Computed values

formula; symmetry; case; theory; volume [Å³ per atom]; expt.
Ge5S2Te3; I4/mmm; -; PET-MAD-S 1.6 (machine-learned potential); 24.3; -
Ga2MnSiO6; P-6m2; at 6 GPa; PET-OMat-S (machine-learned potential); 10.5; -
1T-PtTe2; -; -; SevenNet-0 (machine-learned potential); 26.4; volume = 24.43 Å³/atom (diffraction)
InSb; Pmmn; -2% uniaxial strain along [010]; GGA-PBE; 28.1; unstrained InSb (F-43m): volume = 33.98 Å³/atom (diffraction)
ZnBaOS; Cmcm; -; r2SCAN meta-GGA; 19.5; volume = 19.47 Å³/atom (240 K, diffraction)
ReW2O9; P-3m1; -; GGA-PBEsol; 13.7; -
Al3Cu2Ni; Fmm2; -; GGA-PBEsol; 14.0; -
Hg2SeTe; R3m; -; Stillinger-Weber (force field); 30.8; -
WZrS3Se; P3m1; -; rev-vdW-DF2; 20.6; -
YMg; P-6m2; -; GGA-PBEsol; 27.3; YMg (Pm-3m): volume = 27.20 Å³/atom (diffraction)
GeC3O8; C2; -; AM05; 9.0; -
VNbN2; Pmm2; -; r2SCAN meta-GGA; 9.7; -
Bi6TeSe5; P3m1; -0.5% biaxial strain in the (0001) plane; PET-OMAD-S+D3(BJ) (machine-learned potential); 28.0; -
HgMnPb2O4; P4/mmm; -; GGA-PBE; 18.2; -
wurtzite BeTe; -; -; GGA-PBE; 22.8; -
Pd3YN2I2; Cc; -; GGA-PBE; 23.3; -